Calculated properties

At the MACE-MPA-0 (machine-learned potential) level, Ir2InGe (P4/mmm) (remark: without LO-TO splitting) shows a maximum zone-center phonon frequency (no LO-TO splitting) of 209 1/cm. Measurements on unstrained Li2O (antifluorite, Fm-3m) find a highest zone-centre phonon of 520 cm⁻¹ (powder, Raman spectroscopy). At the GGA-PBEsol level, α-Li2O (+3% uniaxial strain along [111]) (remark: without LO-TO splitting) shows a maximum zone-center phonon frequency (no LO-TO splitting) of 530 1/cm. Measurements on BaO (Fm-3m) find a highest zone-centre phonon of 146 cm⁻¹ (infrared TO mode). At the GGA-PBEsol level, BaO (P63/mmc) (remark: without LO-TO splitting) shows a maximum zone-center phonon frequency (no LO-TO splitting) of 263 1/cm. According to GGA-PBEsol, HfAuZnIn (F-43m) (remark: without LO-TO splitting) has a maximum zone-center phonon frequency (no LO-TO splitting) of 148 1/cm. At the SOGGA level, SrCuGe3 (I4mm) (remark: without LO-TO splitting) shows a maximum zone-center phonon frequency (no LO-TO splitting) of 229 1/cm. According to GGA-PBEsol, La2IrAg (R3m) (remark: without LO-TO splitting) has a maximum zone-center phonon frequency (no LO-TO splitting) of 143 1/cm. According to r2SCAN+rVV10, TaMoSe2Te2 (P3m1) (-1.6% biaxial strain in the (0001) plane) (remark: without LO-TO splitting) has a maximum zone-center phonon frequency (no LO-TO splitting) of 319 1/cm. According to r²SCAN, Cd5SSeTe3 (R3m) (remark: without LO-TO splitting) has a maximum zone-center phonon frequency (no LO-TO splitting) of 270 1/cm. According to GGA-PBEsol, Ga3B4P7 (I-4m2) (at 6 GPa) (remark: without LO-TO splitting) has a maximum zone-center phonon frequency (no LO-TO splitting) of 742 1/cm. According to HSEsol, Li2AgAs (P63/mmc) (remark: without LO-TO splitting) has a maximum zone-center phonon frequency (no LO-TO splitting) of 446 1/cm. According to r²SCAN, CsInO2 (R-3m) (remark: without LO-TO splitting) has a maximum zone-center phonon frequency (no LO-TO splitting) of 463 1/cm. According to r²SCAN, MoPt3 (R-3m) (remark: without LO-TO splitting) has a maximum zone-center phonon frequency (no LO-TO splitting) of 237 1/cm. According to r²SCAN, Pd4Au (Immm) (+1% biaxial strain in the (010) plane) (remark: without LO-TO splitting) has a maximum zone-center phonon frequency (no LO-TO splitting) of 198 1/cm. At the HSE level, Ta2NbAsP2 (Amm2) (remark: without LO-TO splitting) shows a maximum zone-center phonon frequency (no LO-TO splitting) of 384 1/cm. At the GGA-PBEsol level, TaW2MoSi8 (Cmmm) (remark: without LO-TO splitting) shows a maximum zone-center phonon frequency (no LO-TO splitting) of 429 1/cm. At the r²SCAN level, AlBN2 (R3m) (at 20 GPa) (remark: without LO-TO splitting) shows a maximum zone-center phonon frequency (no LO-TO splitting) of 1233 1/cm. According to LDA, SrBi2O4 (R-3m) (remark: without LO-TO splitting) has a maximum zone-center phonon frequency (no LO-TO splitting) of 668 1/cm. According to HSE, MgYAu2Cd2 (P-3m1) (+0.5% biaxial strain in the (0001) plane) (remark: without LO-TO splitting) has a maximum zone-center phonon frequency (no LO-TO splitting) of 229 1/cm. At the SevenNet-l3i5 (machine-learned potential) level, BaNiRhGe2 (I-4m2) (remark: doubtful: it relaxed to a cell whose proportions differ from the given one's by over 8%; without LO-TO splitting) shows a maximum zone-center phonon frequency (no LO-TO splitting) of 249 1/cm. According to SevenNet-0 (machine-learned potential), TiZr2 (P6/mmm) (remark: without LO-TO splitting) has a maximum zone-center phonon frequency (no LO-TO splitting) of 141 1/cm. According to N12, InGa5As3Sb3 (P3m1) (+0.8% biaxial strain in the (0001) plane) (remark: without LO-TO splitting) has a maximum zone-center phonon frequency (no LO-TO splitting) of 255 1/cm. According to GGA-PBEsol, TiMoN2 (P312) (remark: without LO-TO splitting) has a maximum zone-center phonon frequency (no LO-TO splitting) of 623 1/cm. At the GGA-PBEsol level, TiMoRu3Co3 (P4mm) (remark: without LO-TO splitting) shows a maximum zone-center phonon frequency (no LO-TO splitting) of 247 1/cm. At the GGA-PBEsol level, LuPdCuSn (F-43m) (remark: without LO-TO splitting) shows a maximum zone-center phonon frequency (no LO-TO splitting) of 143 1/cm. According to MACE-MPA-0 (machine-learned potential), IrGe (P213) (on the lattice of CoGe) (remark: without LO-TO splitting) has a maximum zone-center phonon frequency (no LO-TO splitting) of 322 1/cm. According to GGA-PBEsol, Mg2AgInSe4 (I-42m) (at 3 GPa) (remark: without LO-TO splitting) has a maximum zone-center phonon frequency (no LO-TO splitting) of 305 1/cm. According to r²SCAN, ScInAl2N4 (P-4m2) (remark: without LO-TO splitting) has a maximum zone-center phonon frequency (no LO-TO splitting) of 757 1/cm. According to PET-MAD-S 1.6 (machine-learned potential), Hg6ZnS2Se5 (R3m) (+1.12% shear strain between [0001] and [1-100]) (remark: without LO-TO splitting) has a maximum zone-center phonon frequency (no LO-TO splitting) of 253 1/cm. At the SevenNet-0 (machine-learned potential) level, Ag3AlIn2Te6 (C2) (remark: without LO-TO splitting) shows a maximum zone-center phonon frequency (no LO-TO splitting) of 283 1/cm. At the HSE level, Sr3InO (Pm-3m) (+1% biaxial strain in the (001) plane) (remark: without LO-TO splitting) shows a maximum zone-center phonon frequency (no LO-TO splitting) of 242 1/cm. According to PET-OMat-S (machine-learned potential), In5As4Sb (I-4) (+1.2% shear strain between [001] and [110]) (remark: without LO-TO splitting) has a maximum zone-center phonon frequency (no LO-TO splitting) of 205 1/cm. At the PET-MAD-S 1.6 (machine-learned potential) level, CuAg2Pd (I4/mmm) (remark: without LO-TO splitting) shows a maximum zone-center phonon frequency (no LO-TO splitting) of 198 1/cm.